Computed values

LiBiOSe in P4/nmm (-2.25% biaxial strain in the (001) plane) was studied in r²SCAN, where its lattice parameter along the a axis equals 3.884 Å, its lattice constant c equals 9.178 Å, its volumetric mass density equals 7.456 g/cm3, its mean distance to the closest neighbouring atom equals 2.416 Å, its shortest O–X distance (X in the first shell) equals 2.316 Å and its longest O bond length in the first coordination shell equals 2.316 Å.
Cd4Mg2SSeTe4 in Cm was studied in MACE-MPA-0 (machine-learned potential), where its G_Hill equals 12.79 GPa, its Hill-averaged Young's modulus equals 34.40 GPa, its Γ-point frequency of the computational cell's topmost phonon branch equals 251.8 cm^-1, its excess enthalpy over a mechanical mixture of P3m1 MgCd2STe2 and P3m1 MgCd2SeTe2 equals -2.072 meV atom⁻¹, its isotropic Poisson ratio (VRH) equals 0.344 and its polycrystalline longitudinal sound velocity equals 3.385 km s⁻¹.
cubic distrontium silicide in Fm-3m was studied in r²SCAN (remark: without LO-TO splitting), where its highest-frequency Γ mode without LO–TO splitting equals 186 cm^-1.
Sr2MgZn in P4/mmm (+1.12% shear strain between [100] and [001]) was studied in SCAN, where its mean density of states in a window of roughly ±0.2 eV centred on EF equals 0.750 states/eV per atom, its Fermi-surface average of vF equals 4.468 10⁵ m/s, its elastic strain energy equals 0.398 meV atom⁻¹ and its shearing stress equals 0.325 GPa.
Al3As3GaSb in R3m was studied in GFN1-xTB (tight binding), where its lowest zone-center optical phonon frequency (negative if imaginary) equals 25.53 cm^-1.
AgBiPb in P6_3mc was studied in SCAN (remark: doubtful: it includes the strain energy of another functional's geometry), where its ΔEf equals 0.07 eV atom⁻¹.
Measurements on unstrained BBaFO3Zn (P-6) find a volume of 13.59 Å³/atom (diffraction). Within PET-MAD-S 1.6 (machine-learned potential), BBaFO3Zn in P-6 (+1% (11-20) biaxial strain) is found to have a cell volume per atom of 13.7 Å^3/atom.
Nb2TaTiW4 in C2/m was studied in PET-OMat-S (machine-learned potential) (remark: without LO-TO splitting), where its highest-frequency Γ mode without LO–TO splitting equals 267 cm^-1.
Within GGA-PBEsol, N2TiW in Pmmn is found to have a mean density of states in a window of roughly ±0.2 eV centred on EF of 0.192 states/eV per atom.
VMoSb4 in Cm was studied in r²SCAN, where its lowest zone-center optical phonon frequency (negative if imaginary) equals 92.77 cm^-1.
Within r²SCAN, AgMo in Amm2 is found to have a mean density of states in a window of roughly ±0.2 eV centred on EF of 0.601 states/eV per atom.
IrRuSi4Ti4 in C2/m was studied in HISS, where its polycrystalline longitudinal sound velocity equals 7.130 km s⁻¹, its aggregate shear-wave velocity VS equals 3.951 km s⁻¹ and its θD^el equals 539.4 K.
Within HSE, TiIrAl4 in Cmmm is found to have a calculated band gap Eg of 0.00 eV.
Within PET-MAD-S 1.6 (machine-learned potential), Ag2CsFrTe2 in P-3m1 is found to have a lowest zone-center optical phonon frequency (negative if imaginary) of 31.70 cm^-1.
Within HSE12, Fe3Si2W in P4/mmm (under uniaxial strain of -0.75% in the [100] direction) is found to have a lowest zone-center optical phonon frequency (negative if imaginary) of 114.4 cm^-1.
Cd5SSe2Te2 in R3m was studied in r²SCAN, where its volumetric mass density equals 6.855 g/cm3, its mean distance to the closest neighbouring atom equals 2.875 Å, its lattice parameter along the a axis equals 4.091 Å, its lattice constant c equals 50.51 Å and its average distance from the Cd site to its 6 nearest neighbors equals 2.903 Å.
Within MS1, Hf3P4 in I-43d is found to have a mean density of states in a window of roughly ±0.4 eV centred on EF of 0.154 states/eV per atom.
Within HSE, Ag2In2STe3 in C2 (at 1.5 GPa) is found to have a calculated band gap Eg of 1.13 eV.
Within LDA, AlCuRh2 in Fm-3m is found to have a lowest zone-center optical phonon frequency (negative if imaginary) of 186.8 cm^-1.
Within PET-OMat-S (machine-learned potential), Mo2Nb in Cmme is found to have a lowest zone-center optical phonon frequency (negative if imaginary) of 68.18 cm^-1.
Within TM, GeSi5C5Sn in P3m1 (-0.8% biaxial strain in the (0001) plane) (remark: doubtful: the cell may not be fully relaxed) is found to have a cell volume per atom of 12.2 Å^3/atom.
Within PET-OMAD-S (machine-learned potential), Ag3BiSe4 in I-42m is found to have a lowest zone-center optical phonon frequency (negative if imaginary) of 31.94 cm^-1.
Within GGA-PBEsol, GaIn2Na3O6 in P-31m (under uniaxial strain of +1% in the [0001] direction) is found to have a cell volume per atom of 12.1 Å^3/atom.
Within r²SCAN, CoIn2PdTi2Zn2 in P-4m2 is found to have a ΔEf of -0.25 eV atom⁻¹.